ZnAg2Cl4 (#227) was studied in r2SCAN+rVV10, where its formation energy from the elements equals -0.98 eV/atom. Within DFT (r2SCAN), Pd5Ba4P3 (#1) is found to have a formation energy from the elements of -0.92 eV/atom. Ga15AlO16(OH)16 (Pm) was studied in DFT (r2SCAN), where its formation energy from the elements equals -1.77 eV/atom. Within DFT (r2SCAN), MgBa2Si2 (#63) is found to have a formation energy from the elements of -0.47 eV/atom. Within DFT (r2SCAN), RhIr2SnB (P4/mbm) is found to have a formation energy from the elements of -0.19 eV/atom. Within DFT (PBE), BaSi2 (#191) is found to have a formation energy from the elements of -0.34 eV/atom. In the lab, BaSi2 (Pnma) shows a formation enthalpy of -140 kJ/mol (powder, Knudsen effusion vapour pressures). Within r2SCAN+rVV10, SnNbSb (#69) is found to have a formation energy from the elements of -0.24 eV/atom. Ta7AsSe2 (#11) was studied in DFT (r2SCAN), where its formation energy from the elements equals -0.41 eV/atom. Within r2SCAN+rVV10, La2Sb (#139) is found to have a formation energy from the elements of -1.09 eV/atom. As measured, it has a formation enthalpy of -293.8 kJ/mol (300 K, direct-reaction isoperibol calorimetry). Within DFT (r2SCAN), IrLaSi (#129) is found to have a formation energy from the elements of -1.02 eV/atom. ThP2 (Pnma) was studied in r2SCAN+rVV10, where its formation energy from the elements equals -1.25 eV/atom. Within DFT (r2SCAN), Sn2TeO7 (#20) is found to have a formation energy from the elements of -1.45 eV/atom. Within DFT (r2SCAN), Al6Th2Tb (#12) is found to have a formation energy from the elements of -0.50 eV/atom. Within DFT (PBEsol), ZrGeTe (P4/nmm) is found to have a formation energy from the elements of -0.88 eV/atom. Within r2SCAN+rVV10, ZrSeS (#12) is found to have a formation energy from the elements of -1.62 eV/atom. NiAc (#63) was studied in DFT (r2SCAN), where its formation energy from the elements equals -0.19 eV/atom. Within DFT (r2SCAN), BiRhNiTe (#156) is found to have a formation energy from the elements of -0.17 eV/atom. Within r2SCAN+rVV10, CuBiO2 (#15) is found to have a formation energy from the elements of -0.92 eV/atom. NaCu4Sb2 (R-3m) was studied in DFT (r2SCAN), where its formation energy from the elements equals -0.12 eV/atom. Within DFT (r2SCAN), V2Hf2AsP (#65) is found to have a formation energy from the elements of -1.00 eV/atom. Within DFT (r2SCAN), Bi3Ni11As10 (#11) is found to have a formation energy from the elements of -0.23 eV/atom. Within r2SCAN+rVV10, TiTe3 (#11) is found to have a formation energy from the elements of -0.58 eV/atom. La2IrAg (Fm-3m) was studied in DFT (PBE), where its formation energy from the elements equals -0.45 eV/atom. YSrTe2 (#166) was studied in DFT (PBE), where its formation energy from the elements equals -1.51 eV/atom.